alpha-quartz silica by r²SCAN → volume 12.7 Å3/atom; vs measured: volume = 12.56 Å³/atom (diffraction)